Calculated properties

According to DFT-r2SCAN, double perovskite WMgBa2O6 has a computed smallest direct band-gap energy Eg,dir of 3.37 eV.
At the B3LYP level, AgTlSe2 (space group P-31m) shows a ΔEf of -0.07 eV/atom.
At the PET-MAD (a learned potential that was trained on r²SCAN), at its own relaxed structure and not DFT's level, stibnite Sb2S3 shows an atomic volume of 26.1 Å3/atom. As measured, Sb2S3 (Pnma) has a volume of 24.38 Å³/atom (293 K, diffraction).
At the AM05 level, cubic GaP shows a Γ-point TO mode frequency of 355 cm⁻¹. In the lab, it shows a zone-centre TO phonon of 367 cm⁻¹ (zincblende, Raman).
According to MS2, cubic NbKO3 has a computed energy gap of 1.76 eV.
According to r²SCAN+D3, Y-123 (Cu3YBa2O7) has a polycrystalline shear modulus G of 68.2 GPa, an orientation-averaged Young's modulus of 175 GPa, a Poisson's ratio (polycrystalline average) of 0.280, a second-order elastic constant C11 of 246 GPa, a second-order elastic constant C12 of 130 GPa and a second-order elastic constant C13 of 71.4 GPa. Measurements on Cu3YBa2O7 (Pmmm) find a shear modulus of 63.09 GPa (powder, 0 K, ultrasonic pulse-echo), a Young's modulus of 182 GPa (orthorhombic, 300 K, self-flux grown, AFM force spectroscopy) and a Poisson's ratio of 0.26.
At the revPBE level, TiMgLa2O6 (space group P2_1/c) shows a ΔEf of -3.08 eV/atom.
According to PET-OMat (a learned potential that was trained on PBE), at its own relaxed structure and not DFT's, CdO (space group Fm-3m) has an atomic volume of 13.7 Å3/atom. As measured, CdO (Fm-3m) has a volume of 12.94 Å³/atom (diffraction).
According to r²SCAN+D3, K2Si2O5 (space group Cc) has a unit-cell parameter a of 16.199 Å, a b of 11.221 Å, a unit cell dimension c of 9.873 Å and a crystallographic angle β of 115.81 °.
According to CAM-B3LYP, Ca5B3O9F (space group Cm) (r²SCAN-relaxed geometry) has a computed energy gap of 9.21 eV.
At the rVV10 level, orthorhombic PdSe2 (remark: without LO-TO splitting) shows a highest optical phonon frequency at Γ of 235 cm⁻¹. Experimentally, it has a highest zone-centre phonon of 271.5 cm⁻¹ (orthorhombic puckered pentagonal layered, 300 K, Raman).
At the r²SCAN+rVV10 level, TiAl3-type Pt3V shows a cohesive energy per atom of 6.34 eV/atom.
According to PBE0, c-ZrO2 has a ΔEf of -3.56 eV/atom. Experiment gives ZrO2 (phase not stated) a formation enthalpy of -1090 kJ/mol (298 K).
According to r²SCAN+D3, CuAl2O4 (space group Fd-3m) has a computed smallest direct band-gap energy Eg,dir of 0.48 eV.
According to OFR2, SnTiRh2 (space group I4/mmm) has a unit-cell parameter a of 4.097 Å and a unit cell dimension c of 7.305 Å.
According to HSEsol, zircon-type VLuO4 (space group I4_1/amd) (remark: the highest polar mode's) has a Γ-point TO mode frequency of 851 cm⁻¹.
At the RPBE level, zircon-type VHoO4 shows a ΔEf of -2.91 eV/atom.
According to vdW-DF-cx, Pt3Nb (space group P2_1/m) has an atomic volume of 15.5 Å3/atom. When it is measured, the volume is 15.35 Å³/atom (diffraction).
According to revTPSS, Heusler AlHfNi2 has a Ni spin moment of 0.00 μ_B.
At the DFT (LDA) level, PrFe4P12 (space group Im-3) shows a bulk modulus B0 of 182 GPa.
At the QSGW with the vertex level, marcasite-type RuP2 (r²SCAN-relaxed geometry) shows a computed smallest direct band-gap energy Eg,dir of 1.49 eV.
At the DFT-HSE06 level, monoclinic ZnAs2 shows a unit-cell parameter a of 9.313 Å, a b of 7.721 Å, a unit cell dimension c of 8.041 Å and a crystallographic angle β of 102.49 °. Measurements on it find a = 9.287, b = 7.691, c = 8.01 Å (X-ray diffraction, on the paper's own axes).
According to HSEsol, Ga2MgS4 (space group C2/c) has an ε_inf of 5.11.
According to B3LYP, Mg2Cu (space group Fddd) has an atomic volume of 18.5 Å3/atom. When Mg2Cu (Fddd) is measured, the volume is 18.22 Å³/atom (diffraction).
At the revPBE level, Cr2NiO4 (space group Fd-3m) shows an atomic volume of 10.6 Å3/atom. Experiment gives Cr2NiO4 (Fd-3m) a volume of 10.24 Å³/atom (302 K, diffraction).
At the vdW-DF-cx level, α-Bi2Mg3 (space group P-3m1) shows an atomic volume of 27.9 Å3/atom.
At the DFT-HSE06 level, LiOH (space group P4/nmm) shows an atomic volume of 9.5 Å3/atom. In the lab, it shows a volume of 9.08 Å³/atom (diffraction).
At the DFT-r2SCAN level, ferroelectric Sn2P2S6 shows a cohesive energy per atom of 3.52 eV/atom.
According to revPBE+D3, B31 RhGe has an atomic volume of 14.6 Å3/atom. When it is measured, the volume is 15.01 Å³/atom (diffraction).
At the optB88-vdW level, MnSiO3 clinopyroxene shows a polycrystalline shear modulus G of 40.9 GPa, an orientation-averaged Young's modulus of 106 GPa, a Poisson's ratio (polycrystalline average) of 0.292, a second-order elastic constant C11 of 129 GPa, a second-order elastic constant C12 of 55.0 GPa and a second-order elastic constant C13 of 58.8 GPa.
At the revPBE+D3 level, GaZr2 (space group I4/mcm) shows a ΔEf of -0.52 eV/atom. Measurements on GaZr2 (I4/mcm) find a formation enthalpy of -160.2 kJ/mol (powder, high-temperature direct synthesis calorimetry).
At the PBE+D3 level, CsCl-type MgY shows a polycrystalline shear modulus G of 22.2 GPa, an orientation-averaged Young's modulus of 56.8 GPa, a Poisson's ratio (polycrystalline average) of 0.277, a second-order elastic constant C11 of 53.9 GPa, a second-order elastic constant C12 of 36.8 GPa and a second-order elastic constant C13 of 36.8 GPa. When it is measured, the shear modulus is 26.8 GPa (Voigt average from measured stiffnesses), the C11 is 53.3 GPa and the C12 is 36.4 GPa.